## Mg3 S1 Se1 Te1(11$\bar{2}$0) surface (No. 156), thickness t = 10.6 Å
GGA-PBE results
ionization potential (IP): 5.55 eV

## 2H-LiNbS$_2$(11$\bar{2}$0) surface, thickness t = 6.7 Å
GGA-PBE results
ionization potential (IP): 3.97 eV

## Hf1 O2 S3 Se1 Zr1, sheet, with -2% equibiaxial strain applied in the sheet plane
r²SCAN results
remark: doubtful
ionization potential (IP): 5.32 eV

## Ag1 P2 Se6 V1 (No. 5), sheet, 2-layer
r2SCAN+D3(BJ) results
remark: doubtful: the cells may differ in a second way, such as a distortion that only some of them made, so their differences needn't come from the stated change
ionization potential (IP): 5.60 eV

## Hf1 S1 Se1 (No. 156), sheet, 1 ML
HSE06@PBE results
ionization potential (IP): 6.20 eV

## Al2 B2 N3 P1(010) surface (No. 8), thickness t = 4.0 Å
r²SCAN results
ionization potential (IP): 5.19 eV

## alpha-GeS, sheet, 4-layer
rev-vdW-DF2 results
ionization potential (IP): 5.08 eV
expt.: GeS (orthorhombic layered, Pnma): ionisation energy = 5.74 eV (XPS)

## Bi1 Sb3 Te6 (No. 8), sheet, 2-layer
r2SCAN+D4 results
ionization potential (IP): 4.79 eV